First-principles data

monoclinic Co2NiCu [No. 8]
functional: r²SCAN
magnetization M: 1.06 Bohr magnetons per atom

LaYV2O6 [P-3m1], spins alternating (0001) planes
functional: PBEsol
largest local spin magnetic moment μ_spin: 1.272 μ_B
total energy referenced to the ferromagnetically initialised calculation: -2.98 meV per V atom

monoclinic TaNbO5 [No. 10], -2.4% biaxial strain in the (001) plane
functional: optB88-vdW
computed lowest direct bandgap: 2.800 eV

rhombohedral Sb2Se3 [No. 166]
functional: PBE+D3(BJ)
volume: 26.2 Å^3/atom
experiment: Sb2Se3 (Pnma): volume 27.09 Å³/atom (diffraction)

tetragonal FeGaAl2 [No. 136]
functional: PBE
magnetization M: 0.00 Bohr magnetons per atom

hexagonal Sc12MnCoTe4 [No. 189], +2.25% biaxial strain in the (0001) plane
functional: MACE-MPA-0 (machine-learned potential)
volume: 22.6 Å^3/atom

tetragonal CoAl3 [No. 123]
functional: PBEsol
computed band gap: 0.00 eV

Ba2YCu5S6 [C2/m], -0.75% biaxial strain in the (100) plane
functional: PBE
CBM effective mass: 0.57 mₑ

orthorhombic CsCu2Cl3 [No. 63], +4.5% biaxial strain in the (001) plane, other dimensions held
functional: PBE
remark: doubtful
reciprocal of the direction-averaged inverse hole effective mass: 4.596 mₑ

monoclinic Sn2GeSiO8 [No. 10]
functional: rigid-ion Morse (force field)
compression modulus: 253 GPa

orthorhombic FeCoPtNi [No. 47], -1.6% biaxial strain in the (001) plane
functional: PW91
DOS near EF (about ±0.2 eV): 0.661 states/eV per atom
Fermi-surface average of vF: 3.574 10⁵ m/s
near-EF spin polarization: -40.53 %
largest local spin magnetic moment μ_spin: 2.910 μ_B
strain energy: 5.703 meV atom⁻¹
⟨σ∥⟩ (tension positive): -5.716 GPa

tetragonal BAlN2 [No. 115]
functional: PBEsol
frequency of the lowest Γ-point optical mode (negative values denote imaginary frequencies): 423.4 cm⁻¹
average electronic part of the relative permittivity: 4.864
orientationally averaged refractive index in the long-wavelength limit: 2.205
birefringence n∥ − n⊥ relative to the optic axis: 0.007

trigonal Ir2NiCu3 [No. 164]
functional: PBEsol
remark: doubtful: it includes the strain energy of another functional's geometry
formation enthalpy: 0.08 eV per atom

hexagonal ordered WS1.5Se0.5 [No. 187], P-6m2 order with 15% unlike pairs
functional: PBE+D3(BJ)
formation enthalpy: -0.84 eV per atom

trigonal Cr2MnSb3 [No. 164]
functional: SevenNet-0 (machine-learned potential)
formation enthalpy: 0.00 eV per atom

clinoenstatite-type MgGeO3, on the lattice of MgSiO3
functional: PBE
⟨dNN⟩: 1.781 Å
average distance from the Ge site to its 4 nearest neighbors: 1.751 Å

NiNb2O6 [P-1]
functional: PET-OMat-S (machine-learned potential)
compression modulus: 86 GPa

monoclinic MgCdZn2Se4 [No. 6]
functional: PBEsol
S-wave velocity of the polycrystalline material: 2.031 km/s
Debye temperature derived from elastic moduli: 233.0 K

monoclinic ordered Sn0.125Ge0.875Se [No. 8], +2.4% biaxial strain in the (001) plane, other dimensions held
functional: rVV10
remark: doubtful
CBM effective mass: 0.27 mₑ

monoclinic VFeP2O8 [No. 11]
functional: PBE+U
volume: 12.1 Å^3/atom

trigonal Ti2TaWN4 [No. 156], -3% biaxial strain in the (0001) plane
functional: PBEsol
DOS near EF (about ±0.2 eV): 0.378 states/eV per atom
strain energy: 46.22 meV atom⁻¹
⟨σ∥⟩ (tension positive): -25.87 GPa

orthorhombic BeZnO2 [No. 31], -3% biaxial strain in the (001) plane
functional: optB88-vdW
strain energy: 12.18 meV atom⁻¹
⟨σ∥⟩ (tension positive): -7.803 GPa

cubic AgInCr4Se8 [No. 216], -2.25% biaxial strain in the (111) plane
functional: PBEsol
magnetization M: 0.85 Bohr magnetons per atom

monoclinic HfSn3O8 [No. 10], on the lattice of HfTi3O8
functional: LDA
computed band gap: 2.82 eV

rutile (TiO2), +0.75% biaxial strain in the (001) plane
functional: PBE
lattice constant a: 4.681 Å
lattice constant c: 2.954 Å
volumetric mass density: 4.096 g/cm³
⟨dNN⟩: 1.960 Å
minimum first-shell distance around O: 1.960 Å
longest O–neighbour distance in the first coordination sphere: 2.023 Å
experiment: unstrained TiO2 (rutile, P42/mnm): a = 4.594, c = 2.959 Å, density 4.28 g/cm³

nisbite (NiSb2), -1.6% biaxial strain in the (010) plane
functional: PBEsol
remark: without LO-TO splitting
maximum zone-center phonon frequency (no LO-TO splitting): 251 cm⁻¹

tetragonal Y2Ti2O5Se2 [No. 139], at 4 GPa
functional: PET-OMAD-S (machine-learned potential)
volume: 14.8 Å^3/atom

monoclinic Ge2Bi2SeTe4 [No. 8], +1% biaxial strain in the (001) plane
functional: PET-MAD-S 1.6 (machine-learned potential)
volume: 33.1 Å^3/atom

AlBAs2, 2D slab
functional: PBE0@PBE
EA: 2.94 eV

trigonal YScN2 [No. 156], +1% biaxial strain in the (0001) plane
functional: PBEsol
strain energy: 3.245 meV atom⁻¹
⟨σ∥⟩ (tension positive): 4.082 GPa

tetragonal BaPbSn2O6 [No. 123], +1% uniaxial strain along [001]
functional: PBEsol
remark: doubtful
reciprocal of the direction-averaged inverse hole effective mass: 1.467 mₑ

2H-MoTe2 [No. 194], +3% biaxial strain in the (0001) plane
functional: rev-vdW-DF2
strain perpendicular to the (0001) plane: -1.521 %